Computed values

1. Sn₂CuP₂ (R-3m, rhombohedral): rev-vdW-DF2 volume 21.0 Å³/atom
2. Na₂Mn₂As₃O₁₁ (P1, triclinic): r²SCAN+U volume 14.2 Å³/atom
3. MnLa₃P₃Se (R3m, rhombohedral): r²SCAN net magnetic moment 0.00 μB/atom
4. silver tetrafluoroaurate (I4/mcm, tetragonal): HSE06 calculated least direct gap 2.58 eV
5. Cd₂PCl₂ (P2₁/c, monoclinic): PBE calculated least direct gap 1.53 eV
6. hexagonal antiperovskite Ba₃SbN (P6₃/mmc, hexagonal): r²SCANh net magnetic moment 0.00 μB/atom
7. lutetium oxide (R-3c, rhombohedral): PBE density 9.48 g/cm³, cohesive energy 7.02 eV/atom; vs experiment: Lu2O3 (cubic, Ia-3): density 9.41 g/cm³ (298 K)
8. γ-Ca2SiO4 (Pnma): DD-r²SCANH calculated band gap 7.87 eV
9. TiV4C4 (I4/m): the learned potential PET-OMATPES, at its own relaxed structure and not DFT's volume in a learned potential, at its own relaxed structure 10.17 Å³ per atom, formation energy in a learned potential, at its own relaxed structures -0.681 eV per atom, energy above rivals in a learned potential, at its own relaxed structures 12 meV per atom
10. Ni2(BO3)(CO3) (P-1): r²SCAN calculated band gap 0.00 eV
11. Na₂BeC₂O₆ (C2/c, monoclinic): r²SCAN+rVV10 formation energy -2.00 eV/atom
12. TlRbO (C2/m, monoclinic): r²SCAN+rVV10 density 6.82 g/cm³, energy above competing phases -104 meV/atom, cohesive energy 3.12 eV/atom
13. Ba2ZnBr4F2 (P-4m2): r²SCAN shear modulus 13 GPa, Young's modulus 34 GPa
14. VCr₂MgO₆ (R3, rhombohedral): PBE density 4.62 g/cm³, cohesive energy 5.59 eV/atom, states at Fermi level 0.48 per eV per atom
15. RbBS2 (R-3c): r²SCAN volume 27.6 Å³/atom; vs experiment: volume 26.48 Å³/atom (diffraction)
16. rubidium phosphide (P6₃/mmc, hexagonal): LAK density 3.00 g/cm³, energy above competing phases 10 meV/atom